[hybrid DFT (HSE06)] In3GaN3As [P3m1, no. 156], (11-20) surface, 3.6 Å thick film: computed band gap = 2.24 eV
[HSE06@PBE] SnGeS2Se2 [Pm, no. 6], sheet, 1-layer slab: computed band gap = 1.00 eV
[DFT-PBEsol] Ca2MgCdN2I2 [Cmm2, no. 35]: computed band gap = 0.64 eV
[PBE+D3(BJ)] lithium bismuthide (Li3Bi) [P6_3/mmc, no. 194], (0001) surface, 12.7 Å thick film: computed band gap = 0.53 eV [measured: bulk Li3Bi (Fm-3m): band gap 0.7 eV (thermal gap)]
[hybrid DFT (HSE06)] rock-salt PbSe [Fm-3m], (110) surface, 6.6 Å film: computed band gap = 0.00 eV [measured: bulk PbSe (Fm-3m): band gap 0.27 eV (powder, diffuse reflectance)]
[DFT-PBEsol] SrFePdGe2 [I-4m2, no. 119], (100) surface, 8.5 Å thick film: computed band gap = 0.00 eV
[DFT-PBE] CaFe2P2 [I4/mmm, no. 139], (101) surface, 7.1 Å thick film (remark: doubtful): computed band gap = 0.00 eV
[HSE06@PBE] molybdenum trioxide-II [P2_1/m, no. 11]: computed band gap = 3.35 eV [measured: MoO3 (Pnma): optical gap 3.05 eV (approximate)]
[DFT-PBEsol] ScYO3 [Cm]: computed band gap = 3.77 eV [measured: ScYO3 (amorphous): band gap 6.0 eV (film)]
[DFT-PBE] GaIn3O6 [Cm]: computed band gap = 1.04 eV
[PBE+D3] antimony tribromide (SbBr3) [C2/m, no. 12], sheet, 1-layer slab: computed band gap = 2.48 eV
[DFT (LDA)] PtNiGe2 [Pmc2_1, no. 26], (010) surface, 11.9 Å thick film: computed band gap = 0.00 eV
[HSE06@PBE] RbKH2In2B2P4O18 [P1, no. 1]: computed band gap = 5.94 eV
[DFT-PBEsol] Sc2Y [R-3m]: computed band gap = 0.00 eV
[hybrid DFT (HSE06)] HfPtSi [Pnma, no. 62], (010) surface, 7.7 Å thick film: computed band gap = 0.00 eV
[HSE06@PBE] Sb2STe2 [R3m, no. 160]: computed band gap = 0.65 eV
[PW91] Zr4TiC5 [C2/m], (100) surface, 14.2 Å film: computed band gap = 0.00 eV
[HSE06@PBE] thallium fluoride-II, sheet, thickness of 2 layers: computed band gap = 4.16 eV
[hybrid DFT (HSE06)] Cd3SSeTe [Imm2, no. 44]: computed band gap = 1.30 eV
[DFT-PBEsol] AlB2-type niobium diboride [P6/mmm, no. 191], (11-20) surface, 7.7 Å thick film: computed band gap = 0.00 eV [measured: bulk NbB2 (AlB2 type, P6/mmm): band gap 0 eV (a metal, no gap)]
[hybrid DFT (HSE06)] Cs2K2Ag2SbBi [Pm]: computed band gap = 1.43 eV
[GLLB-SC] Nowotny–Juza LiMgAs, (110) surface, 11.0 Å thick film: computed band gap = 2.94 eV
[PW91] TaWO4 [Cmmm, no. 65]: computed band gap = 0.00 eV
[hybrid DFT (HSE06)] TiSn2S3Se3, sheet (remark: doubtful: the step to a band edge, which was taken from another method's bands, may not hold here): computed band gap = 0.66 eV
[PW91] rock salt silicon carbide [Fm-3m, no. 225], (001) surface, 4.1 Å thick film: computed band gap = 0.00 eV [measured: bulk SiC (4H, P63mc): band gap 3.26 eV (below 5 K)]
[HSEsol] ordered Sn0.25Si0.75 [P3m1, no. 156]: computed band gap = 0.44 eV
[SCAN] fcc lithium, (001) surface, 10.8 Å thick film: computed band gap = 0.00 eV [measured: bulk Li (phase not stated): band gap 0 eV (a metal, no gap)]
[hybrid DFT (HSE06)] NaCuHgI4 [P222, no. 16]: computed band gap = 1.97 eV
[DFT-PBE] ScAl2N3 [P-3m1, no. 164], (10-10) surface, 9.1 Å thick film: computed band gap = 1.29 eV
[HSEsol] W3MoS5Se3 [Pm, no. 6]: computed band gap = 1.45 eV
[DFT-PBE] pyrite-type CdS2 [Pa-3, no. 205], (001) surface, 9.4 Å thick film: computed band gap = 1.00 eV
[DFT-PBE] Fe2CoNi [P4/mmm, no. 123], (110) surface, 4.1 Å thick film: computed band gap = 0.00 eV